First-principles data

MACE-MPA-0 (machine-learned potential) predicts that CsCl-type LiTl(110) surface (thickness t = 12.1 Å) has a surface energy σ of 0.45 J/m^2.

PET-OMat-S (machine-learned potential) predicts that a neutral gallium antisite on the indium site (site 4 of 4) in monoclinic In4Ga3P6As [No. 8] (relative to the pure elements, supercell of 42 atoms) has a defect formation energy of -0.41 eV.

GGA-PBEsol predicts that UAu2 [P6/mmm] (remark: not the ground state) has a density of electronic states g(E) within roughly 0.4 eV on either side of the Fermi level of 1.731 states/eV per atom, a near-EF spin polarization of 63.61 % and a largest local magnetic moment (spin contribution) of 2.051 Bohr magnetons. In the lab, UAu2 (P6/mmm) shows an ordered moment of 1 μB (for U, 2 K, magnetometry and neutron diffraction).

r²SCAN predicts that lithium replacing magnesium (next to 1 Ca and 11 Mg) in tetragonal CaMg8 [No. 139] (substitution level 1/24) has a substitution energy E_sub of -0.02 eV.

HSE predicts that orthorhombic ScBiO3(100) surface [No. 62] (thickness t = 11.7 Å) has a valence band maximum below the vacuum level of 6.12 eV.

GGA-PBEsol gives the neutral hydrogen interstitial in orthorhombic Ti5Ru6Al [No. 71] (relative to the pure elements, supercell of 24 atoms) a defect formation energy of 0.09 eV.

HSE predicts that a thin (110)-oriented layer of Mg2Sc3Ni2 (~11 Å thick, indexed on the ordered crystal's axes) has a theoretical Eg of 0.00 eV.

M06-SX predicts that tetragonal Ag6SiSO8 [No. 141] (remark: doubtful) has a theoretical widest gap in the density of states around EF of 1.257 eV.

r²SCAN predicts that a neutral fluorine-site vacancy in cubic Na3PoF [No. 221] (relative to the pure elements, supercell of 40 atoms) has a defect formation energy of 6.38 eV.

r2SCAN-L predicts that orthorhombic Cs2SnBrI3 [No. 71] has a theoretical widest gap in the density of states around EF of 1.173 eV and a theoretical E_gap (HOMO-LUMO) of 1.173 eV.

DFT-LDA gives P substituting for Se in Cu2HfS2Se [P-1] (1 in 4) a theoretical widest gap in the density of states around EF of 0.358 eV and a theoretical E_gap (HOMO-LUMO) of 0.000 eV.

SevenNet-0 (machine-learned potential) predicts that the (100) surface of SrNbNO2 [I4cm] (8.3 Å film) has a surface energy σ of 0.91 J/m^2.

HSE06+D3 gives monoclinic AsSe2 [No. 12] a cell volume per atom of 25.8 Å³ per atom.

HSE gives monoclinic Cd3Zn4SSe6 [No. 8] a theoretical widest gap in the density of states around EF of 1.864 eV and a theoretical E_gap (HOMO-LUMO) of 1.864 eV.

r²SCAN gives wolframite-type FeMoO4(001) surface (thickness t = 9.8 Å) a total magnetic moment per atom of 0.67 μ_B/atom.

vdW-DF2 predicts that a neutral boron-site vacancy in triclinic Na2B2Se7 [No. 2] (supercell of 44 atoms) has a net μ_spin per cell of 1.006 Bohr magnetons and a largest local magnetic moment (spin contribution) of 0.291 Bohr magnetons.

r²SCAN gives tetragonal IrRh2 [No. 141] a density of electronic states g(E) within roughly 0.4 eV on either side of the Fermi level of 1.184 states/eV per atom.

MACE-MPA-0 (machine-learned potential) gives a neutral gallium antisite on the antimony site (site 7 of 7) in triclinic In6GaSb7 [No. 1] (relative to the pure elements, supercell of 28 atoms) a defect formation energy of 0.68 eV.

r2SCAN+D3(BJ) predicts that monoclinic Ta2Pt3S2Se8 [No. 12] has an average interlayer spacing of 5.724 Å.

r²SCAN predicts that a thin (11-20)-oriented layer of LaTaSi3 (thickness ≈ 9 Å, indices referred to the ordered cell, Ga substituted for the outermost Si) has an E_vac − EF of 4.34 eV.

OFR2 predicts that tetragonal Ca5Se4Te [No. 87] (remark: doubtful) has a CBM effective mass of 0.40 mₑ.

HSE06+D3(BJ) gives monoclinic NbSn3S8 [No. 10] a theoretical Eg of 0.00 eV.

MACE-MPA-0 (machine-learned potential) predicts that HfZrCu6 [R-3] has an elastic modulus C44 of 25.71 GPa, a Voigt-Reuss-Hill Poisson ratio ν_VRH of 0.376, a polycrystalline longitudinal sound velocity of 4.405 km/s, an isotropic aggregate VS of 1.962 km/s and a θD from elastic constants of 269.5 K.

HSEsol predicts that rhombohedral Te2Se [No. 160] (remark: doubtful) has a CBM effective mass of 0.12 mₑ.